First-principles data

Calculations on InGa5N6 [P3m1] with DFT-r2SCAN yield a lowest optical phonon at the zone centre (negative if imaginary) of 61.30 cm⁻¹.
Calculations on cubic RuTiSr2O6 [Fm-3m] with DFT-r2SCAN yield a density of states within about 0.4 eV of the Fermi level of 0.208 states/eV per atom, a spin polarisation near the Fermi level of -97.25 %, a highest zone-centre vibration of the computed cell of 813.9 cm⁻¹ and a largest spin moment on one atom of 1.252 μB.
With SCAN, we obtain for cubic ZnCoAuHf [F-43m] (remark: not the ground state) a net moment of 0.46 μB per atom.
With optPBE-vdW, we obtain for hexagonal RhY [P63/mmc] (remark: without LO-TO splitting) a top optical phonon of 182 cm⁻¹.
Calculations on ZrVCu [Imma] with DFT-PBEsol yield a volume of 15.4 Å³ per atom.
Calculations on zincblende indium nitride (-1.5% biaxial strain in the (110) plane) with SevenNet-l3i5 (machine-learned potential) yield a volume of 15.9 Å³ per atom. Experimentally, unstrained InN (P63mc) has a volume of 15.39 Å³/atom (diffraction).
Calculations on hexagonal iron selenide (FeSe) [P63/mmc] with optB86b-vdW yield a net moment of 1.05 μB per atom.
Calculations on In2Al3GaAs4Sb2 [Cm] with DFT-HSE06 yield a hole mass (harmonic mean over directions) of 0.161 m_e and an energy of mixing from InGa2As2Sb and InAl2As2Sb in the Cm structure of 0.855 meV/atom.
Calculations on tetragonal InAg2BS4 [I-4] (+1% biaxial strain in the (001) plane) with DFT-r2SCAN yield a calculated band gap of 1.49 eV.
With DFT-r2SCAN, we obtain for cubic RuNi [Pm-3m] (on the lattice of NiMn) a mean distance to the nearest neighbour of 2.528 Å and a mean distance from the Ru site to its 8 nearest neighbours of 2.528 Å.
With PET-MAD-S 1.6 (machine-learned potential), we obtain for trigonal Cd3MgSeTe3 [P3m1] (remark: without LO-TO splitting) a top optical phonon of 268 cm⁻¹.
With DFT-PBEsol, we obtain for rhombohedral In3ScS6 [R3] an elastic constant C13 of 58.36 GPa, an elastic constant C33 of 113.3 GPa, an elastic constant C44 of 24.23 GPa, a Poisson's ratio (Hill average) of 0.353, a longitudinal speed of sound in a polycrystal of 5.143 km/s and a transverse speed of sound in a polycrystal of 2.449 km/s.
With PET-MAD-S 1.6 (machine-learned potential), we obtain for CsZnTlCl4 [I4mm] (remark: without LO-TO splitting) a top optical phonon of 251 cm⁻¹.
Calculations on TiGaSb [P4/nmm] with r2SCAN+SOC yield a volume of 19.2 Å³ per atom.
Calculations on CsRbLi2HfSe4 [P2] with optB86b-vdW yield a calculated smallest direct gap of 2.781 eV.
With MACE-MPA-0 (machine-learned potential), we obtain for orthorhombic WScO4 [Cmmm] (remark: doubtful: it relaxed to a cell whose proportions differ from the given one's by over 8%) a bulk modulus of 185 GPa.